First-principles data

MoS4Se2W2 [P3m1] was studied in HSE06, where its calculated widest gap near the Fermi level equals 1.318 eV and its calculated gap between filled and empty levels equals 1.318 eV.

Within PBEsol+D3, cubic perovskite RbMgF3 [Pm-3m] is found to have a calculated widest gap near the Fermi level of 7.070 eV and a calculated gap between filled and empty levels of 7.070 eV.

Within LAK, a neutral vacancy on the Na sublattice in NaO2Sb [C2/c] (cell size N_atoms = 32) is found to have a calculated widest gap near the Fermi level of 1.962 eV and a calculated gap between filled and empty levels of 0.000 eV.

A neutral vacancy on the As sublattice in AsLi3 [Fm-3m] (cell size N_atoms = 64) was studied in HSEsol (remark: doubtful), where its calculated widest gap near the Fermi level equals 1.342 eV and its net spin moment of the cell equals 1 μB.

Sb substituting for Ge (site 1 of 5) in Ge5Si2 [C2/m] (5% Sb) was studied in GFN1-xTB (tight binding), where its calculated widest gap near the Fermi level equals 0.202 eV and its calculated gap between filled and empty levels equals 0.000 eV.

Within GGA-PBE, ScInAl2O6 [R3] is found to have a calculated widest gap near the Fermi level of 3.856 eV and a calculated gap between filled and empty levels of 3.856 eV.

Within HSE06, a neutral Se vacancy (site 5 of 6) in InGaAl2Se6 [P1] (30-atom cell) is found to have a calculated widest gap near the Fermi level of 1.686 eV and a calculated gap between filled and empty levels of 1.686 eV.

A N substitutional on O in hexagonal ILiO3 (N doping level: 16.7%) was studied in LAK, where its calculated widest gap near the Fermi level equals 1.539 eV and its calculated gap between filled and empty levels equals 1.202 eV. Measurements on undoped ILiO3 (P63) find a band gap of 4.0 eV (room-temperature experimental gap).

Within WC, a neutral Ti vacancy in TiSiO4 [Pnc2] (24-atom cell) is found to have a calculated widest gap near the Fermi level of 1.755 eV and a calculated gap between filled and empty levels of 0.000 eV.

Within HSE06@PBE, ordered WS1.5Se0.5 [P3m1] is found to have a calculated widest gap near the Fermi level of 1.316 eV and a calculated gap between filled and empty levels of 1.316 eV.

Within r²SCAN, a P substitutional on N (site 3 of 4) in Ga5N6Sc [R3] (1 of 12 replaced) is found to have a calculated widest gap near the Fermi level of 2.092 eV and a calculated gap between filled and empty levels of 2.092 eV.

A neutral vacancy on the C sublattice (next to 3 Si and 1 Sn) in ordered Sn0.2Si0.8C [I-4] (cell size N_atoms = 30) was studied in r²SCAN, where its calculated widest gap near the Fermi level equals 1.187 eV and its calculated gap between filled and empty levels equals 0.722 eV.

Within B3LYP, neutral Cu on the Al site in ordered CuGa0.5Al0.5O2 [P-3m1] (biaxial ε∥ = -1.2% on (0001), 32 atoms/cell) is found to have a calculated widest gap near the Fermi level of 1.592 eV, a calculated gap between filled and empty levels of 0.956 eV, a net spin moment of the cell of 2 μB and a largest spin moment on one atom of 0.908 μB. As measured, undoped CuGa0.5Al0.5O2 (alloy, R-3m) has a band gap of 2.84 eV (optical absorption).

Pb substituting for Al in LaYAl2O6 [R32] (1 in 8) was studied in r²SCAN, where its calculated widest gap near the Fermi level equals 2.237 eV and its calculated gap between filled and empty levels equals 0.522 eV.

Within GGA-PBEsol, an In substitutional on Mg in ordered Cd0.75Mg0.25S0.5Se0.5 [Cmm2] (1 of 4 replaced) is found to have a calculated widest gap near the Fermi level of 0.932 eV and a calculated gap between filled and empty levels of 0.000 eV.

Within r²SCAN, half-Heusler PtSbSc is found to have a calculated widest gap near the Fermi level of 0.756 eV and a calculated gap between filled and empty levels of 0.756 eV.

Within TPSS, argutite (GeO2) is found to have a calculated widest gap near the Fermi level of 1.869 eV and a calculated gap between filled and empty levels of 1.869 eV. As measured, it has a band gap of 4.68 eV (rutile, 10 K, optical absorption).

Within GGA-PBE, a neutral O interstitial in Ge3Si3N8 [Pm] (28-atom cell) is found to have a calculated widest gap near the Fermi level of 2.850 eV and a calculated gap between filled and empty levels of 2.850 eV.

Within PW91, a Pb substitutional on Sc in ordered In0.5Sc0.5N [P4/mmm] (1 of 8 replaced) is found to have a calculated widest gap near the Fermi level of 0.447 eV and a calculated gap between filled and empty levels of 0.000 eV.

ordered Hf0.25Ti0.75O2 [Cmmm] was studied in GGA-PBEsol, where its calculated widest gap near the Fermi level equals 1.983 eV and its calculated gap between filled and empty levels equals 1.983 eV.

A neutral Ge vacancy (site 2 of 3) in SiGe3S4Se4 [P1] (36-atom cell) was studied in r²SCAN0, where its calculated widest gap near the Fermi level equals 2.333 eV and its calculated gap between filled and empty levels equals 2.333 eV.

Within MS2, an Al substitutional on Si (site 3 of 8) in 24R-CSi (Al doping level: 4.17%) is found to have a calculated widest gap near the Fermi level of 1.674 eV and a calculated gap between filled and empty levels of 0.000 eV. When undoped CSi (24R, R3m) is measured, the band gap is 2.73 eV (indirect, exciton energy gap (exciton binding energy not added), low temperature, optical absorption and luminescence).

An In substitutional on Ge in ordered MgGe0.5Si0.5O3 [R3] (1 of 4 replaced) was studied in AM05, where its calculated widest gap near the Fermi level equals 3.811 eV and its calculated gap between filled and empty levels equals 0.000 eV.

An Y substitutional on Hf (site 2 of 2) in ordered Hf0.75Zr0.25O2 [Pmm2] (1 of 6 replaced) was studied in LDA, where its calculated widest gap near the Fermi level equals 4.471 eV and its calculated gap between filled and empty levels equals 0.000 eV.